DFT results

BaSrY4O8 in F-43m, cubic
functional: LAK
effective mass of electrons: 0.47 m_0

Sr2MnSeO6 in I4/m, tetragonal
functional: r2SCAN
remark: not the ground state
maximum spin magnetic moment on a single atom: 2.757 μ_B

SrCoO6Br in P312, trigonal, uniaxial strain ∥ [0001]: -1%
functional: r2SCAN
⟨ε⊥⟩: 0.163 %

Mg4Pd2GaAl in P-6m2, hexagonal
functional: LAK
remark: doubtful: it includes the strain energy of another functional's geometry
ΔHf: -0.4 eV atom⁻¹

In2Al2P3Sb in R3m, rhombohedral, ε_biax = +2% in the (11-20) plane
functional: r2SCAN
lowest Γ-point phonon frequency excluding acoustic modes (imaginary reported as negative): 46.41 cm^-1

VNbP2 in P-3m1, trigonal
functional: PET-OMat-S (machine-learned potential)
lowest Γ-point phonon frequency excluding acoustic modes (imaginary reported as negative): 199.4 cm^-1

Nb9FeRu2 in C2/m, monoclinic
functional: PET-OMat-S (machine-learned potential)
arithmetic mean of the Voigt and Reuss shear moduli: 60.37 GPa
Young's modulus E in the Hill approximation: 164.0 GPa
highest zone-center phonon frequency of the computed cell: 255.6 cm^-1
alloy formation enthalpy from the P4/mmm parent compounds Nb3Ru and Nb3Fe: 0.559 meV per atom
ν (Hill average): 0.358
longitudinal sound speed in the polycrystalline material: 5.514 km s⁻¹

InAl5As3P3 in P3m1, trigonal
functional: SevenNet-l3i5 (machine-learned potential)
bulk elastic modulus: 68 GPa

Sr2Ga2Si2PN5 in P1, triclinic, with the lattice vectors of Sr2Al2Si2PN5
functional: PBEsol
remark: without LO-TO splitting
top zone-centre optical mode: 942 cm^-1

Y2ZnNi3 in R-3m, rhombohedral
functional: vdW-DF-C09
ΔHf: -0.4 eV atom⁻¹

Sc2TeSe in P-6m2, +1.5% uniaxial strain along [0001]
functional: HSE06
calculated band gap: 0.0 eV

Ga3AlAsP3 in Pm, monoclinic
functional: MACE-MPA-0 (machine-learned potential)
average volume per atom: 21 Å3/atom

PrRhSi in P4/nmm, tetragonal
functional: HSE06
calculated band gap: 0.0 eV

Pt4CuAl3 in P4/mmm
functional: PBEsol
density of states within about 0.2 eV of the Fermi energy: 0.264 states/eV per atom

BaMgO2 in P3121
functional: LDA
calculated band gap: 3.1 eV

NiCuIn in F-43m, cubic
functional: PET-OMat-S (machine-learned potential)
arithmetic mean of the Voigt and Reuss shear moduli: 13.97 GPa
Young's modulus E in the Hill approximation: 39.93 GPa
elastic constant C11: 113.1 GPa
elastic constant C12: 84.87 GPa
elastic constant C44: 13.86 GPa
ν (Hill average): 0.429

elpasolite caesium silver bismuth bromide, external pressure of 1 GPa
functional: PBEsol
mh* (harmonic average over directions): 0.325 m_0
arithmetic mean of the Voigt and Reuss shear moduli: 11.09 GPa
Young's modulus E in the Hill approximation: 29.85 GPa
elastic constant C11: 57.11 GPa
elastic constant C12: 19.77 GPa
experiment: Cs2AgBiBr6 (Fm-3m) at ambient pressure: Young's modulus 22.6 GPa, C11 44.52 GPa (single crystal, inelastic X-ray scattering), C12 17.63 GPa (single crystal, inelastic X-ray scattering)

FrK4Br5 in Immm, orthorhombic
functional: PET-MAD-S 1.6+D3(BJ) (machine-learned potential)
arithmetic mean of the Voigt and Reuss shear moduli: 7.74 GPa
Young's modulus E in the Hill approximation: 19.70 GPa
ν (Hill average): 0.272
longitudinal sound speed in the polycrystalline material: 2.717 km s⁻¹
speed of sound (shear waves, polycrystal): 1.520 km s⁻¹
Debye temperature ΘD from the average sound velocity: 149.0 K

RuNi2Cu in P-6m2, hexagonal, ε_biax = -0.5% in the (11-20) plane
functional: r2SCAN
unit-cell edge length a: 2.568 Å
lattice parameter c: 8.068 Å
D_calc: 10.12 g/cm3
mean nearest-neighbor separation: 2.500 Å
d_min(Ru–first shell): 2.514 Å
maximum first-shell Ru–neighbour separation r_max: 2.586 Å

Ti2WRh in P4/mmm, tetragonal
functional: BLYP
ΔHf: -0.5 eV atom⁻¹

CaZnO2 in P-4m2
functional: PBEsol
remark: without LO-TO splitting
top zone-centre optical mode: 477 cm^-1

InAl3P4 in P-4m2, tetragonal
functional: GLLB-SC
calculated smallest valence-to-conduction band gap at the same k-point: 2.745 eV

TaS2H in R3m, rhombohedral
functional: PET-OMAD-S+D3(BJ) (machine-learned potential)
average volume per atom: 14 Å3/atom

AgCu2Ti in I-4m2, tetragonal
functional: PBEsol
remark: without LO-TO splitting
top zone-centre optical mode: 260 cm^-1